DFT results

[PBEsol] Ni-Cu-In-Sn compound Ni2Cu4In7Sn [Pm, monoclinic]: V/N = 18.9 Å3/atom
[PET-OMat-S (machine-learned potential)] Al2TeS [P4/mmm]: V/N = 21.8 Å3/atom
[r²SCAN] Mo-Ir-Pt compound MoIr3Pt4 [I4/mmm, tetragonal], lattice fixed to that of MoCo3Pt4: 589 nm reflectivity = 73.56 %, real part of the complex refractive index at 589 nm = 3.130, k (589 nm) = 5.505, real part of the complex refractive index at 193 nm = 1.089, k (193 nm) = 2.090
[PBEsol] lead molybdenum fluoride (PbMoF6) [P312, trigonal]: net magnetic moment μ = 0.25 μB per atom
[PBEsol] strontium tin selenide (SrSnSe2) [P4/mmm, tetragonal] (remark: without LO-TO splitting): highest optical phonon frequency at Γ = 172 1/cm
[PET-OMat-S (machine-learned potential)] Ni-Au-Ga compound Ni3Au2Ga2 [R-3m, rhombohedral] (remark: without LO-TO splitting): highest optical phonon frequency at Γ = 248 1/cm
[r²SCAN] cobalt hafnium silicide (Co2HfSi2) [I4/mmm, tetragonal], +3% [110] uniaxial strain: density of states N(E) averaged over approximately EF ± 0.2 eV = 0.518 states/eV per atom, strain energy per atom = 11.20 meV/atom, σ (uniaxial, tension positive) = 8.519 GPa
[HSE06] HfO2 [P42/nmc]: cell parameter a = 3.576 Å, lattice parameter c = 5.185 Å, mass density = 10.54 g cm⁻³, avg. NN distance rNN = 2.064 Å; vs experiment: HfO2 (phase not stated): density = 10.2 g/cm³
[r²SCAN] manganese boride (Mn3B4) [Immm, orthorhombic], ε_biax = -1% in the (010) plane: net magnetic moment μ = 0.91 μB per atom
[r²SCAN] indium gallium aluminum arsenide (In4GaAlAs6) [Cm, monoclinic], ε_biax = -0.8% in the (001) plane: longest In–neighbour distance in the first coordination sphere = 2.629 Å, strain component in the direction normal to (001) = 0.515 %
[rev-vdW-DF2] Hg-Sn-Bi compound HgSnBi2 [Fm-3m, cubic], at p = 3 GPa (remark: doubtful): density of states N(E) averaged over approximately EF ± 0.2 eV = 0.635 states/eV per atom, average vF = 8.595 10⁵ m/s
[vdW-DF-cx] Sc-Hf-Mn compound Sc5HfMn4 [P4/mmm, tetragonal]: net magnetic moment μ = 1.16 μB per atom
[PET-OMat-S (machine-learned potential)] Co-Al-Cu compound Co2AlCu [P4mm, tetragonal]: G_Hill = 57.34 GPa, E_Hill = 153.2 GPa, elastic stiffness coefficient c11 = 202.4 GPa, elastic stiffness coefficient c12 = 118.2 GPa, elastic stiffness coefficient c13 = 149.1 GPa, elastic stiffness coefficient c33 = 163.4 GPa
[r²SCAN] Mg-Pt-Ag compound MgPt4Ag [F-43m, cubic]: V/N = 17.1 Å3/atom
[PBEsol] Nb-V compound NbV5 [Cmmm, orthorhombic] (remark: without LO-TO splitting): highest optical phonon frequency at Γ = 274 1/cm
[PET-OMAD-S (machine-learned potential)] PtPd2La3Li3Si3 [Imm2, orthorhombic]: ΔHf = -0.64 eV atom⁻¹
[revTPSS] sulvanite (VCu3S4): V/N = 19.3 Å3/atom; vs experiment: volume = 19.59 Å³/atom (diffraction)
[PBEsol] hafnium chromium nitride (Hf2CrN) [P63/mmc, hexagonal] (remark: not the ground state): net magnetic moment μ = 0.46 μB per atom
[r2SCAN+D3(BJ)] HgO [P3221], +1.5% biaxial strain in the (10-10) plane: me* = 2.00 m0
[r²SCAN] SnSSe [P63mc, hexagonal], ε_biax = +1% in the (0001) plane: calculated lowest direct band-gap energy E_dir = 1.367 eV
[r²SCAN] InGaSbAs [Pm]: ΔHf = -0.28 eV atom⁻¹
[HSEsol] strontium calcium magnesium chloride (Sr2CaMgCl8) [Pmmm, orthorhombic] (remark: doubtful: it includes the strain energy of another functional's geometry): ΔE relative to the Immm configuration = 10.87 meV/atom
[r2SCAN+rVV10] InWOBr4 [C2/m, monoclinic]: cell parameter a = 12.92 Å, lattice constant b = 3.787 Å, lattice parameter c = 7.680 Å, mass density = 5.894 g cm⁻³, avg. NN distance rNN = 2.446 Å, β (conventional cell) = 108.1 deg
[PBEsol] Pd-Ag compound Pd4Ag5 [Immm, orthorhombic], lattice fixed to that of Pd4Cu5: avg. NN distance rNN = 2.593 Å, average nearest-neighbor distance at the 12-coordinate Ag site = 2.635 Å